Calculated properties

[PBEsol] tetragonal K2Si2O5 (space group I41/a), (110) biaxial strain, ε∥ = +2%, ε⊥ = 0 (remark: doubtful): hole conductivity effective mass (directional harmonic mean) = 5.315 m₀
[rSCAN] MnPtNi6 (space group P4/mmm): mean density of states in a window of roughly ±0.2 eV centred on EF = 1.043 states/eV per atom, DOS spin polarization near EF = -68.96 %, maximum atom-resolved spin moment = 3.690 μB
[PBE0@PBE] olivine-type CdLiPO4: calculated VBM–CBM gap = 5.93 eV
[MS2] cubic SiSn (space group Fm-3m): mean density of states in a window of roughly ±0.2 eV centred on EF = 0.527 states/eV per atom, avg. Fermi velocity vF = 12.72 10⁵ m/s
[PBE] hexagonal CoIr (space group P63/mmc), +1.2% isotropic strain within the (0001) plane (remark: not the ground state): (0001) out-of-plane strain = -0.579 %
[r2SCAN] tetragonal InCaRbP2 (space group P-4m2): calculated VBM–CBM gap = 1.17 eV
[PBE] monoclinic RuCoGeSi (space group Pm): mean bond length between the Ru site and its 10 nearest neighbours = 2.637 Å
[PBE] rhombohedral CdGeN2 (space group R3m), +1% isotropic strain within the (0001) plane: mean atomic volume = 14.3 Å3/atom
[PBE0@PBE] Si2N2O (space group Cmc21), +1% uniaxial strain along [100]: calculated VBM–CBM gap = 7.26 eV
[PBEsol] monoclinic MoHfO5 (space group Pm): formation energy per atom = -2.59 eV atom⁻¹
[PBE] rhombohedral Fe2O3 (space group R-3c), uniaxial ε_[11-20] = +2%, ε⊥ = 0: mean distance to the closest neighbouring atom = 1.907 Å, minimum first-shell coordination distance d_min of O = 1.903 Å, distance from oxygen to the furthest atom in its first coordination sphere = 1.979 Å
[rev-vdW-DF2] rhombohedral Ge2BiSbTe5 (space group R3m), at a pressure of 1.5 GPa: unit cell dimension a = 4.216 Å, length of lattice vector c = 52.66 Å, calculated density = 6.846 g/cc, mean distance to the closest neighbouring atom = 2.956 Å, minimum first-shell coordination distance d_min of Ge = 2.822 Å, distance from germanium to the furthest atom in its first coordination sphere = 2.829 Å
[PBEsol] tetragonal ScCsCl4 (space group P42/nmc), +1% isotropic strain within the (001) plane: mean atomic volume = 37.9 Å3/atom
[PBE] rhombohedral In2NAs (space group R3m), -0.5% isotropic strain within the (11-20) plane: length of lattice vector c = 19.91 Å, calculated density = 5.966 g/cc, mean distance to the closest neighbouring atom = 2.316 Å, minimum first-shell coordination distance d_min of In = 2.181 Å, distance from indium to the furthest atom in its first coordination sphere = 2.341 Å, (11-20) out-of-plane strain = 0.444 %
[GW (G0W0@PBE)] Na2HCl (space group R-3m): calculated lowest direct bandgap = 6.635 eV
[r²SCAN+D3(BJ)] trigonal Al2NAs (space group P3m1): mean atomic volume = 14.4 Å3/atom
[r2SCAN] NaBiTi2O6 (space group R3), +1.6% uniaxial strain along [0001]: lowest zone-center optical phonon frequency (negative if imaginary) = 92.73 cm⁻¹, ε∞ (isotropic average) = 5.810, static refractive index n(0) averaged over directions = 2.410, optical birefringence (extraordinary minus ordinary) = -0.226 [experiment: NaBiTi2O6 (alloy, R3c): refractive index 2.321 (film, transmission fringes)]
[rVV10] Sn4NF4Cl (space group Cm): unit cell dimension a = 10.04 Å, unit-cell edge length b = 8.196 Å, length of lattice vector c = 5.347 Å, calculated density = 4.533 g/cc, mean distance to the closest neighbouring atom = 2.197 Å, interaxial angle β in the conventional cell = 90.77 degrees
[PBE] CaCo4O8 (space group R-3m), +2% uniaxial strain along [0001]: magnetic moment per atom = 0.16 μB/atom
[MACE-MPA-0 (machine-learned potential)] monoclinic Sc2MgGeO6 (space group P21/c) (remark: without LO-TO splitting): ω_max(Γ) = 662 cm⁻¹
[PET-OMat-S+D3(BJ) (machine-learned potential)] monoclinic GaIn2Sb3 (space group Cc), +1% isotropic strain within the (010) plane: strain energy Es = 1.671 meV/atom, average in-plane normal stress (+ tensile, − compressive) = 0.806 GPa
[LDA] orthorhombic WGeSi (space group Cmcm): distance from tungsten to the furthest atom in its first coordination sphere = 2.708 Å
[Tersoff (force field)] trigonal Si3C (space group P3m1), +0.8% isotropic strain within the (0001) plane: mean atomic volume = 15.1 Å3/atom
[PBE] trigonal Al3P2As (space group P3m1): lowest zone-center optical phonon frequency (negative if imaginary) = 53.80 cm⁻¹, ε∞ (isotropic average) = 8.588
[PBEsol] rhombohedral BiAlO3 (space group R3c): mean atomic volume = 11.0 Å3/atom
[SevenNet-0 (machine-learned potential)] cubic NbK2SbO6 (space group Fm-3m): lowest zone-center optical phonon frequency (negative if imaginary) = 123.6 cm⁻¹
[optB86b-vdW] orthorhombic PdFe7B4 (space group Amm2), at a pressure of 2.5 GPa: magnetic moment per atom = 1.10 μB/atom
[r2SCAN] Ba3Sn2TiO9 (space group P4/mmm), +1.6% biaxial strain in the (100) plane, other dimensions held: mean distance to the closest neighbouring atom = 2.210 Å, minimum first-shell coordination distance d_min of Sn = 2.048 Å, distance from tin to the furthest atom in its first coordination sphere = 2.131 Å
[PBEsol] BaAlBO3F2 (space group P-62c), -1.5% biaxial strain in the (0001) plane, other dimensions held: electron effective mass m* = 0.45 m₀
[PBEsol] W3MoO12 (space group P4), -3.6% biaxial strain in the (100) plane, other dimensions held: mean distance to the closest neighbouring atom = 1.826 Å, minimum first-shell coordination distance d_min of W = 1.760 Å, distance from tungsten to the furthest atom in its first coordination sphere = 1.905 Å
[SevenNet-l3i5 (machine-learned potential)] A-type Y2O3, strained +3% in shear between [11-20] and [0001]: strain energy Es = 2.817 meV/atom, shearing stress = 2.160 GPa
[SevenNet-l3i5 (machine-learned potential)] In2PAs (space group P-4m2): bulk modulus = 51 GPa